{"formula": "La2Ir2Ag intermetallic", "sg": "Immm", "case": "with the lattice vectors of La2Ir2Cu", "xc": "DFT-HSE06", "calculated electronic band gap [eV]": 0.00}
{"formula": "Mg2OS", "sg": "Pmmn", "case": "-0.8% biaxial strain in the (001) plane", "xc": "DFT-HSE06", "calculated min. direct gap [eV]": 4.355}
{"formula": "Ag4Au2NbSSe7Ta", "sg": "Pm", "xc": "DFT-PBEsol", "mean electronic dielectric constant ε_∞": 6.599, "static refractive index n(0) averaged over directions": 2.569}
{"formula": "LaIrGa3 intermetallic", "sg": "I4mm", "xc": "DFT-r2SCAN", "formation energy [eV/atom]": -0.75}
{"formula": "magnesium zinc oxide Mg5ZnO6", "sg": "P-3m1", "xc": "DFT-PBEsol", "average volume per atom [Å³/atom]": 9.4}
{"formula": "sodium lithium indium telluride NaLiIn2Te4", "sg": "I-4", "xc": "DFT-HSE06", "density [g cm⁻³]": 4.438, "average distance from each atom to its closest neighbor [Å]": 2.833, "lattice parameter along the a axis [Å]": 6.794, "lattice parameter c [Å]": 12.48, "⟨d⟩ from the In site to its 4 NNs [Å]": 2.803}
{"formula": "WO3", "sg": "P4/nmm", "xc": "DFT-HSE06", "average volume per atom [Å³/atom]": 13.9, "measured": "volume = 13.83 Å³/atom (diffraction)"}
{"formula": "copper mercury lead sulfide Cu2HgPbS4", "sg": "I-42m", "case": "+1% biaxial strain parallel to (001)", "xc": "DFT-r2SCAN", "lowest zone-centre optic mode frequency (negative when imaginary) [cm^-1]": 45.07}
{"formula": "Pd3In intermetallic", "sg": "Pm-3m", "xc": "DFT-HSE06", "density of electronic states g(E) within roughly 0.2 eV on either side of the Fermi level [states/eV per atom]": 0.449, "Fermi velocity averaged over the Fermi surface [10⁵ m/s]": 5.229}
{"formula": "indium scandium aluminum antimonide InScAl2Sb4", "sg": "I-4", "xc": "HISS", "calculated electronic band gap [eV]": 1.75}
{"formula": "magnesium boron nitride", "sg": "P4/mmm", "xc": "r²SCAN0", "calculated electronic band gap [eV]": 2.31}
{"formula": "HfTi2Au9 intermetallic", "sg": "P-3m1", "xc": "MACE-MPA-0 (machine-learned potential)", "average volume per atom [Å³/atom]": 18.1}
{"formula": "CsK2O8P2Sc", "sg": "P-3m1", "xc": "SevenNet-l3i5 (machine-learned potential)", "remark": "without LO-TO splitting", "highest phonon wavenumber at q = 0 (without LO–TO splitting) [cm^-1]": 1101}
{"formula": "CsCu2Na4RbS4", "sg": "Cmmm", "xc": "r²SCAN+D4", "mean electronic dielectric constant ε_∞": 3.448, "static refractive index n(0) averaged over directions": 1.857}
{"formula": "CuInGeTe3Se", "sg": "P1", "xc": "DFT (LDA)", "formation energy [eV/atom]": -0.18}
{"formula": "Ag2AsBaCaP", "sg": "C2/m", "xc": "DFT-r2SCAN", "density [g cm⁻³]": 5.732, "average distance from each atom to its closest neighbor [Å]": 2.792, "lattice parameter along the a axis [Å]": 18.34, "b-axis length [Å]": 4.481, "lattice parameter c [Å]": 7.765, "lattice parameter β (conventional cell) [°]": 115.0}
{"formula": "AlB4N5", "sg": "R3m", "case": "at a pressure of 15 GPa", "xc": "DFT-r2SCAN", "remark": "without LO-TO splitting", "highest phonon wavenumber at q = 0 (without LO–TO splitting) [cm^-1]": 1311}
{"formula": "rubidium sodium zinc oxide RbNaZnO2", "sg": "C2/c", "xc": "optB88-vdW", "average electron effective mass [m_0]": 0.32}
{"formula": "tantalum niobium tungsten phosphide TaNb2WP4", "sg": "Pmm2", "xc": "PET-OMat-S (machine-learned potential)", "remark": "without LO-TO splitting", "highest phonon wavenumber at q = 0 (without LO–TO splitting) [cm^-1]": 401}
{"formula": "HfV4W intermetallic", "sg": "F-43m", "xc": "DFT-HSE06", "formation energy [eV/atom]": -0.04}
{"formula": "potassium bisulfide", "sg": "P21/m", "xc": "HSE06+BSE", "E_b^exc of the direct-exciton ground state [eV]": 0.727, "optical gap (lowest bright exciton) [eV]": 3.688, "589 nm refractive index with excitonic contributions included": 1.919}
{"formula": "molybdenum mononitride", "sg": "P63/mmc", "case": "at a pressure of 1.5 GPa", "xc": "TPSS", "average volume per atom [Å³/atom]": 10.1, "measured": "MoN (P63mc) at ambient pressure: volume = 10.01 Å³/atom (diffraction)"}
{"formula": "MgHg2ZnTe4", "sg": "R3m", "xc": "DFT-r2SCAN", "hole effective mass (harmonic mean over directions) [m_0]": 0.124}
{"formula": "sodium strontium bromide Na2SrBr4", "sg": "C2/m", "xc": "DFT-r2SCAN", "highest phonon frequency at q = 0 for the cell used in the calculation [cm^-1]": 175.7}